ordered Ga0.5Al0.5N in No. 160 / DFT (PBE) / lowest optical phonon at the zone centre (negative if imaginary) 176.8 cm⁻¹ / mean electronic relative permittivity 5.223 / long-wavelength refractive index (mean over directions) 2.285 / birefringence (extraordinary less ordinary index) -0.002 [expt.: Ga0.5Al0.5N (alloy, P63mc): electronic permittivity 4.4 (film, in the basal plane, infrared ellipsometry)]